First-principles data

r2SCAN run on thenardite-type Cd₂SiO₄ finished: volume = 12.5 Å³ per atom
revTPSS run on sylvanite AgAuTe₄ finished: volume = 27.7 Å³ per atom; vs observed: volume 27.76 Å³/atom (diffraction)